DFT results

Neutral interstitial vanadium in Ni2VTe3 [No. 11] (24-atom supercell, referenced to the pure elements) was studied in PET-OMat-S (machine-learned potential) (remark: doubtful: it includes the strain energy of another functional's geometry), where its defect formation energy equals 0.0 eV.
Within DFT-PBEsol, a (110) film of DyS (about 8 Å thick) (remark: not the ground state) is found to have a net spin moment of 2.2 μB/atom.
Within DFT (r2SCAN), Pb2SnFe2V [No. 38] is found to have a volume per atom of 20 A^3/atom.
Within DFT (r2SCAN), a neutral Ca vacancy (site 1 of 3) in Ca5MgS6 [C2/m] (36-atom cell) is found to have a mean outward relaxation of the nearest neighbours around the defect of 0.104 Å and a maximum change in position of a host atom of 0.193 Å.
Al2CuSr [No. 166] was studied in HISS, where its DOS within ~0.4 eV of EF equals 0.442 states/eV per atom.
Within DFT (r2SCAN), P substituting for Te (site 1 of 4) in Sn5Te7 [P-3m1] (1 in 21) is found to have a DOS within ~0.4 eV of EF of 0.425 states/eV per atom.
The (10-10) surface of MnFe [P-3m1] (4.2 Å film) was studied in MEAM (force field), where its surface energy σ equals 1.7 J/m2.
Within TM, the In5Sr(10-10) surface [No. 191] (9.0 Å thick film) is found to have a DOS within ~0.2 eV of EF of 0.461 states/eV per atom.
Within r²SCAN+D3(BJ)-ATM, a neutral Ti-on-Nb antisite in Zr2Ti3NbN6 [P3m1] (48-atom cell, from the pure elements) is found to have a defect formation energy of -1.7 eV.
BaSrZnSeO6 [F-43m] was studied in hybrid DFT (HSE06), where its computed band gap equals 1.7 eV.
the magnesium boron nitride(110) surface [No. 123] (4.4 Å thick film) was studied in BLYP, where its ionisation energy equals 3.9 eV.
Within DFT-PBEsol, AgCr2S4 [No. 12] is found to have a polycrystalline P-wave velocity of 4.475 km/s, a transverse acoustic velocity vT in polycrystalline form of 2.009 km/s and a Debye temperature from elastic wave velocities of 260.6 K.
Vanadium substituting for Ge in CaIrO3-type magnesium metagermanate (sublattice concentration 1/6) was studied in hybrid DFT (HSE06), where its computed widest DOS gap near the Fermi level EF equals 3.251 eV, its computed E_LUMO − E_HOMO equals 3.251 eV, its total spin moment per cell equals 1 μ_B and its highest spin moment of any atom equals 0.855 μ_B. In the lab, undoped MgGeO3 (Pbca) shows an optical gap of 5.68 eV (polycrystal, 295 K, diffuse reflectance).
The (11-20) surface of Ag5Cu [P-3m1] (8.5 Å film) was studied in DFT-PBEsol (remark: doubtful), where its WF equals 4.3 eV.
Within PBEsol+D3, ordered ZnS0.25Te0.75 [No. 121] is found to have a hole conductivity effective mass (directional harmonic mean) of 0.223 m_e.
Zn2IrSr [No. 194] was studied in hybrid DFT (HSE06), where its DOS within ~0.2 eV of EF equals 0.449 states/eV per atom.
The (100) surface of Li2TlMnBr6 [P-1] (5.2 Å film) was studied in DFT (r2SCAN), where its average nearest-neighbor distance equals 2.555 Å, its height difference between the highest and lowest nuclei in the film equals 4.208 Å and its minimum interatomic distance equals 2.441 Å.
Within HSEsol, the neutral Vac_{Mn} defect in a sheet of MnTaTe2 (cell size N_atoms = 32) is found to have a highest spin moment of any atom of 3.402 μ_B.
ordered In0.8Ga0.2N [No. 44] was studied in HSEsol, where its computed band gap equals 0.8 eV. Experimentally, In0.8Ga0.2N (alloy, P63mc) has a band gap of 0.98 eV (film, 10 K, photoluminescence).
The Pb_{K} defect in rhombohedral perovskite potassium niobate (sublattice concentration 1/7) was studied in PET-MAD-S 1.6 (machine-learned potential), where its ΔE_sub equals 2.2 eV.
Within hybrid DFT (HSE06), a neutral O vacancy (site 2 of 2) in La3LuO6 [R-3] (40-atom cell) is found to have a computed widest DOS gap near the Fermi level EF of 3.691 eV and a computed E_LUMO − E_HOMO of 1.611 eV.
Within DFT (r2SCAN), GaIrCa2O6 [No. 12] is found to have a DOS within ~0.4 eV of EF of 0.321 states/eV per atom, a near-EF spin polarization of -81.44 % and a highest spin moment of any atom of 1.114 μ_B.
Pd13Pt3 [No. 38] was studied in DFT (r2SCAN), where its DOS within ~0.4 eV of EF equals 1.611 states/eV per atom.
Au4Y3Si4 [No. 71] was studied in v2-sregTM, where its DOS within ~0.4 eV of EF equals 0.367 states/eV per atom.
The Pd_{Hf} defect in CdI2-type hafnium ditelluride (sublattice concentration 1/9) was studied in rev-vdW-DF2 (remark: doubtful: it includes the strain energy of another functional's geometry), where its ΔE_sub equals 2.4 eV.
TiSnSr2O6 [No. 225] was studied in DFT-PBEsol, where its volume per atom equals 13 A^3/atom.
NaBC [No. 194] was studied in TASK, where its computed widest DOS gap near the Fermi level EF equals 1.418 eV and its computed E_LUMO − E_HOMO equals 1.418 eV.
ordered Sr4CdInSn1.5Si0.5 [No. 42] was studied in PET-OMAD-S (machine-learned potential), where its shear modulus (VRH average) equals 17.19 GPa, its modulus of elasticity (Hill average) equals 43.47 GPa, its highest Γ-point phonon frequency of the simulation cell equals 220.0 cm^-1, its enthalpy of mixing ΔH_mix from the Pmm2 end members Sr4CdInSi2 and Sr4CdInSn2 equals 3.906 meV atom⁻¹, its Voigt-Reuss-Hill Poisson ratio ν_VRH equals 0.264 and its polycrystalline P-wave velocity equals 3.336 km/s.
The neutral Vac_{Pt} defect in InPdPtY [No. 186] (32-atom supercell, referenced to the pure elements) was studied in vdW-DF3-opt1 (remark: doubtful: it includes the strain energy of another functional's geometry), where its defect formation energy equals 2.1 eV.
The Nb_{Si} defect in β-lutetium pyrosilicate (sublattice concentration 1/6) was studied in hybrid DFT (HSE06) (remark: doubtful: two programs disagree under PBEsol), where its highest spin moment of any atom equals 0.474 μ_B.
Within SG4, the Nb_{Si} defect in HfCo2Si2 [No. 139] (sublattice concentration 1/10) is found to have a ΔE_sub of 4.0 eV.
The Zr_{Hf} defect in Hf3N [No. 167] (sublattice concentration 1/24) was studied in optB88-vdW, where its DOS within ~0.4 eV of EF equals 0.672 states/eV per atom.